DFT results

- potassium zinc gallium phosphide (KZnGa3P4) (P3m1, no. 156), temperature: 300: Boltzmann equation in PET-MAD, on a structure that the potential relaxed and DFT didn't fractional contribution of the wave-like channel to κ_ph at room temperature from the BTE using a machine-learning potential (MLP) 0.84 %, 4-phonon scattering normalised by total scattering for heat-transporting modes at room temperature (phonon Boltzmann equation, MLFF) 9.8 %, cutoff MFP giving half of the total lattice thermal conductivity at room temperature by the BTE with a machine-learned force field 45.0 nm, aa component of the lattice thermal conductivity tensor at room temperature (phonon Boltzmann equation, ML interatomic potential) 15.35 W/mK, phononic thermal conductivity κ_ph parallel to the crystallographic b axis at room temperature from the BTE with a machine learning potential (MLP) 15.35 W/mK, c-axis lattice thermal conductivity at room temperature from the Boltzmann transport equation with a machine-learned potential 2.55 W/mK
- lithium bismuth sulfide (LiBi3S5) (C2/m, no. 12), (110) surface: r²SCAN+rVV10 surface energy σ 0.5 J/m2
- Hg4SiSe6 (C222): r²SCAN+rVV10 E_form -0.3 eV atom⁻¹
- Ca2Y3Te4Cl2 (P-3m1, no. 164): r²SCAN+rVV10 E_form -1.9 eV atom⁻¹
- indium gallium nitride (InGa2N3) (Cc, no. 9): r²SCANh calculated energy gap 2.0 eV
- Ruddlesden-Popper strontium orthotitanate: hybrid DFT (HSE06) E_form -3.2 eV atom⁻¹; vs lab value: formation enthalpy = -3.3868 eV/atom (298 K)
- LuInO3 (R-3), temperature: 300: DFT (r2SCAN) phonon thermal conductivity along the c axis at room temperature from r2SCAN Boltzmann transport calculations 11.26 W/mK
- holmium indium oxide (Ho4In2O9) (Cmc21, no. 36): hybrid DFT (HSE06) (remark: 4f moments left out) magnetic moment 0.0 Bohr magnetons per atom
- cesium gallium aluminum antimonide (Cs4GaAlSb4) (Pnma, no. 62): DFT (r2SCAN) mass density 4.23 g/cm^3, ΔE vs. competing phases 6 meV per atom, cohesive energy (E_coh) 2.51 eV atom⁻¹
- ordered Hf0.5Ti0.5N (P4/mmm, no. 123): DFT (r2SCAN) E_form -1.9 eV atom⁻¹
- potassium thallium rhenium oxide (KTlRe2O8) (I-4, no. 82): HSE06, on the structure from r²SCAN high-frequency dielectric constant (HSE06) 3.01
- Hf4Al3SiC7 (P3m1): DFT (r2SCAN) average volume per atom 12 Å³ per atom
- LaO(O2) (Cmcm, no. 63): r²SCAN+rVV10 mass density 5.86 g/cm^3, ΔE vs. competing phases 43 meV per atom, cohesive energy (E_coh) 5.57 eV atom⁻¹
- intermetallic ErCoGa (Pnma, no. 62): DFT (r2SCAN) (remark: 4f moments left out) maximum local magnetic moment 1.38 μ_B, μ_0M_s 0.00 T, magnitude of the spin polarization at the Fermi level 0.00 %, E(lowest non-FM order) − E(FM) -87 meV per magnetic atom
- intermetallic Fe3Co2Ir3 (P4mm, no. 99): DFT (r2SCAN) E_form -0.1 eV atom⁻¹
- rubidium magnesium manganese fluoride (Rb2MgMnF6) (Fm-3m, no. 225), temperature: 300: r²SCAN+U 4-phonon to total scattering rate ratio τ_4ph⁻¹/τ_tot⁻¹ for heat-carrying modes (phonon BTE, r2SCAN+U, 300 K) 13.2 %, phonon mean free path at 50% cumulative lattice thermal conductivity at room temperature (BTE, r2SCAN+U) 10.8 nm
- lithium platinum silicide (Li2PtSi) (P4/mmm, no. 123): DFT (PBEsol) calculated energy gap 0.0 eV
- monoclinic scandium oxide: r²SCAN, of the electrons alone, at long wavelengths refractive index anisotropy (Δn) 0.052, optical index n 2.151; vs lab value: Sc2O3 (cubic, Ia-3): refractive index = 1.9943 (at 589 nm)
- Zr4CN3 (Pm-3m, no. 221): DFT (r2SCAN) modulus of elasticity in shear 172 GPa, modulus of elasticity 421 GPa
- titanium copper boride (Ti2CuB3) (Cmcm, no. 63): a learned potential, at 300 K with vibrations, on a structure that the potential relaxed and DFT didn't V(300 K) from an ML potential including phonons 9.73 Å³ per atom
- zinc blende aluminum antimonide: r²SCAN+rVV10, quasi-harmonic to first order direction-averaged linear CTE at room temperature (r2SCAN+rVV10) 4.3 ×10⁻⁶ K⁻¹, r²SCAN mean coefficient of linear thermal expansion (CLTE) between 300 and 1000 K 4.9 ×10⁻⁶ K⁻¹, average Grüneisen parameter at room temperature (r2SCAN) 0.57, α_V B_T (300 K, r²SCAN) 0.73 MPa/K; vs lab value: linear thermal expansion coefficient = 4.2 10⁻⁶/K (300 K), Grüneisen parameter = 0.6 (high-temperature value, thermal expansion)
- 1T-tantalum carbosulfide: vdW-DF-cx E_form -1.0 eV atom⁻¹
- Zn2Si15P2S (P-4m2, no. 115): HSE06 with spin-orbit coupling where it matters, at 300 K m*_DOS,e (HSE06) 0.50 mₑ
- rubidium lithium lutetium oxide (RbLi3Lu2O5) (Cmcm, no. 63): hybrid DFT (HSE06) static k value 14